Within DFT (PBE), TaTiBa2O6 (space group No. 123) ((100)-plane biaxial strain: +1.2%) is found to have an electronic DOS in a window of about ±0.2 eV centered on the Fermi energy of 0.223 states/eV per atom.
Within DFT-LDA, GaAl (space group Cmmm) is found to have an electronic DOS in a window of about ±0.2 eV centered on the Fermi energy of 0.393 states/eV per atom.
RuTiPb2O6 (space group No. 123) was studied in DFT (PBE), where its electronic DOS in a window of about ±0.2 eV centered on the Fermi energy equals 0.411 states/eV per atom.
Cu3Au-type Rh3Hf (at p = 12 GPa) was studied in r2SCAN meta-GGA, where its electronic DOS in a window of about ±0.2 eV centered on the Fermi energy equals 0.737 states/eV per atom, its Fermi-surface average of vF equals 4.973 10⁵ m/s and its melting temperature equals 2677 K. Experimentally, Rh3Hf (Pm-3m) at ambient pressure has a melting point of 2278 K (quoted from Okamoto's review of the experimental Hf-Rh phase diagram).
VNaS2 (space group No. 166) (at the lattice parameters of NaVSe2) was studied in DFT (PBEsol), where its electronic DOS in a window of about ±0.2 eV centered on the Fermi energy equals 1.063 states/eV per atom, its Fermi-surface average of vF equals 0.845 10⁵ m/s, its spin polarization near the Fermi level equals 100 % and its maximum site-projected spin moment equals 1.912 μB.
W2Mo (space group Fmmm) was studied in DFT (PBEsol), where its electronic DOS in a window of about ±0.2 eV centered on the Fermi energy equals 0.516 states/eV per atom, its Fermi-surface average of vF equals 7.420 10⁵ m/s, its unscreened plasma energy averaged over polarisation directions equals 7.783 eV and its bulk resistivity × MFP, directional mean equals 7.383 10⁻¹⁶ Ω m².
Cu5IrWTi3 (space group No. 38) (at p = 8 GPa) was studied in r2SCAN meta-GGA, where its electronic DOS in a window of about ±0.2 eV centered on the Fermi energy equals 0.609 states/eV per atom.
LiSc2Ga2 (space group P4/mbm) (-2.4% biaxial strain in the (100) plane) was studied in r2SCAN meta-GGA, where its electronic DOS in a window of about ±0.2 eV centered on the Fermi energy equals 0.710 states/eV per atom, its energy relative to the unstrained structure equals 9.202 meV atom⁻¹ and its mean biaxial stress (tension positive) equals -3.183 GPa.
RuCoNi2 (space group F-43m) was studied in DFT-LDA, where its electronic DOS in a window of about ±0.2 eV centered on the Fermi energy equals 1.970 states/eV per atom, its Fermi-surface average of vF equals 1.429 10⁵ m/s, its spin polarization near the Fermi level equals 1.52 % and its maximum site-projected spin moment equals 1.566 μB.
CuAgYBaO5 (space group No. 99) ((001)-plane biaxial strain: -0.5%) was studied in DFT (PBE) (remark: doubtful), where its electronic DOS in a window of about ±0.2 eV centered on the Fermi energy equals 0.450 states/eV per atom.
Within LAK, Pb2ScPS6 (space group No. 225) (at p = 2 GPa) is found to have an electronic DOS in a window of about ±0.2 eV centered on the Fermi energy of 0.321 states/eV per atom.
Within PBE+D3(BJ), ScAuO2 (space group No. 99) is found to have an electronic DOS in a window of about ±0.2 eV centered on the Fermi energy of 0.378 states/eV per atom and a Fermi-surface average of vF of 2.189 10⁵ m/s.
Within vdW-DF-cx, Pb2SbNbTe6 (space group P-3m1) (on the lattice of Ba2SbNbTe6) is found to have an electronic DOS in a window of about ±0.2 eV centered on the Fermi energy of 0.597 states/eV per atom.
Within LAK, W3Mo2 (space group C2/m) (-1.6% biaxial strain in the (001) plane) is found to have an electronic DOS in a window of about ±0.2 eV centered on the Fermi energy of 0.434 states/eV per atom.
Within DFT-LDA, Si5C3Ge2 (space group No. 119) (ε_[001] = +2.4%, uniaxial) is found to have an electronic DOS in a window of about ±0.2 eV centered on the Fermi energy of 0.237 states/eV per atom.
Within SCAN, PtSi (space group No. 198) is found to have an electronic DOS in a window of about ±0.2 eV centered on the Fermi energy of 0.178 states/eV per atom.
Within DFT (PBE), Sn4GeSi3 (space group Pm) (-2% uniaxial strain along [010]) is found to have an electronic DOS in a window of about ±0.2 eV centered on the Fermi energy of 0.088 states/eV per atom, an energy relative to the unstrained structure of 2.767 meV atom⁻¹ and an applied uniaxial stress (σ > 0 for tension) of -1.452 GPa.
Ta2Si3C5 (space group No. 119) was studied in DFT (PBE), where its electronic DOS in a window of about ±0.2 eV centered on the Fermi energy equals 0.424 states/eV per atom.
Within r2SCAN meta-GGA, CoLiO2 (space group No. 123) is found to have an electronic DOS in a window of about ±0.2 eV centered on the Fermi energy of 0.374 states/eV per atom, a Fermi-surface average of vF of 3.936 10⁵ m/s, a spin polarization near the Fermi level of -26.04 % and a maximum site-projected spin moment of 2.587 μB.
Zr2HfN3 (space group No. 164) was studied in LDA (VWN), where its electronic DOS in a window of about ±0.2 eV centered on the Fermi energy equals 0.304 states/eV per atom.
Within MS2, Ta3Ge5 (space group No. 123) is found to have an electronic DOS in a window of about ±0.2 eV centered on the Fermi energy of 0.773 states/eV per atom.
Within DFT (PBEsol), CaF2-type CoSi2 ((001)-plane biaxial strain: +2%) is found to have an electronic DOS in a window of about ±0.2 eV centered on the Fermi energy of 0.350 states/eV per atom, a Fermi-surface average of vF of 7.282 10⁵ m/s, an energy relative to the unstrained structure of 7.257 meV atom⁻¹ and a mean biaxial stress (tension positive) of 4.566 GPa.
Within r2SCAN meta-GGA, cubic Heusler Mn3Ge is found to have an electronic DOS in a window of about ±0.2 eV centered on the Fermi energy of 0.550 states/eV per atom, a Fermi-surface average of vF of 3.108 10⁵ m/s, a spin polarization near the Fermi level of 43.74 % and a maximum site-projected spin moment of 3.287 μB. In experiments on Mn3Ge (hexagonal, breathing kagome, P63/mmc), the ordered moment is 2.2 μB (for Mn, 10 K, polarized neutron diffraction).
B1-MoN (space group Fm-3m) was studied in r2SCAN meta-GGA, where its electronic DOS in a window of about ±0.2 eV centered on the Fermi energy equals 0.840 states/eV per atom and its Fermi-surface average of vF equals 5.959 10⁵ m/s.